Computed values

B20 RuGe [P213], -0.5% uniaxial strain along [110] by r²SCAN (remark: without LO-TO splitting) -> highest optical phonon frequency at Γ 300 1/cm
TaNi2In [Fm-3m] by HSE12s (remark: without LO-TO splitting) -> highest optical phonon frequency at Γ 197 1/cm
Ir1 Nb2 Zn1 [P4/mmm] by SevenNet-0 (machine-learned potential) (remark: doubtful: it relaxed to a cell whose proportions differ from the given one's by over 8%; without LO-TO splitting) -> highest optical phonon frequency at Γ 130 1/cm
ordered Sn0.5Ge0.5S0.75Se0.25 [Cm], (001) in-plane biaxial strain of +1% by PET-OMat-S (machine-learned potential) (remark: without LO-TO splitting) -> highest optical phonon frequency at Γ 238 1/cm
La2Y2PSbBi2 [P2/m] by r²SCAN (remark: without LO-TO splitting) -> highest optical phonon frequency at Γ 220 1/cm
Se [C2/m] by vdW-DF (remark: without LO-TO splitting) -> highest optical phonon frequency at Γ 344 1/cm [measured: Se (P3221): highest zone-centre phonon = 237 cm⁻¹ (Raman-active A1 mode)]
ZrSSe [P-3m1], on the lattice of PtSSe by r²SCAN+D3(BJ) (remark: without LO-TO splitting) -> highest optical phonon frequency at Γ 376 1/cm
TiVC [I41md] by PBEsol (remark: without LO-TO splitting) -> highest optical phonon frequency at Γ 761 1/cm
Ge1 S1 Sc2 Te3 [R3m], (0001)-plane biaxial strain: +1%, cell clamped out of plane by rVV10 (remark: without LO-TO splitting) -> highest optical phonon frequency at Γ 259 1/cm
Bi1 Br1 Se1 [P63mc], (0001) in-plane biaxial strain of +2.25% by LDA (remark: without LO-TO splitting) -> highest optical phonon frequency at Γ 185 1/cm [measured: Bi1 Br1 Se1 (Pnma): highest zone-centre phonon = 180 cm⁻¹ (film, Raman)]
C1 N2 Ti2 V1 [Cm] by PET-OMat-S (machine-learned potential) (remark: without LO-TO splitting) -> highest optical phonon frequency at Γ 643 1/cm
ordered Mg0.4Zn0.6Te [Imm2] by r²SCAN (remark: without LO-TO splitting) -> highest optical phonon frequency at Γ 272 1/cm
Sn2PbSiO8 [Cmmm] by PET-MAD-S 1.6+D3(BJ) (machine-learned potential) (remark: without LO-TO splitting) -> highest optical phonon frequency at Γ 796 1/cm
SrNiAuCd [R3m] by HSE12 (remark: without LO-TO splitting) -> highest optical phonon frequency at Γ 180 1/cm
Mg1 Pb1 Sn2 Te4 [P2/m] by PBEsol (remark: without LO-TO splitting) -> highest optical phonon frequency at Γ 166 1/cm
hexagonal delafossite YCuO2, (0001)-plane biaxial strain: +1%, cell clamped out of plane by r²SCAN (remark: without LO-TO splitting) -> highest optical phonon frequency at Γ 720 1/cm
ordered Sn0.25Ge0.75S0.5Se0.5 [R3m], at 1.5 GPa by r²SCAN (remark: without LO-TO splitting) -> highest optical phonon frequency at Γ 267 1/cm
Fe2 Ge3 Mn1 [Cmmm] by HSE06 (remark: doubtful; without LO-TO splitting) -> highest optical phonon frequency at Γ 311 1/cm
Al2 La1 Pt3 [P6/mmm] by r²SCAN (remark: without LO-TO splitting) -> highest optical phonon frequency at Γ 369 1/cm
Br2 Cl4 Cs2 Te1 [I4/mmm] by WC (remark: without LO-TO splitting) -> highest optical phonon frequency at Γ 262 1/cm
Cd1 Hf5 [P4/mmm], +2% [100] uniaxial strain, lateral dimensions fixed by r²SCAN (remark: without LO-TO splitting) -> highest optical phonon frequency at Γ 138 1/cm
Al1 Co1 Cu1 [P4/nmm] by r²SCAN (remark: without LO-TO splitting) -> highest optical phonon frequency at Γ 302 1/cm
Ta1 Ti1 W2 [Pmmm] by PBEsol (remark: without LO-TO splitting) -> highest optical phonon frequency at Γ 285 1/cm
Cd1 Cs1 Sb1 [P63/mmc] by PBEsol (remark: without LO-TO splitting) -> highest optical phonon frequency at Γ 158 1/cm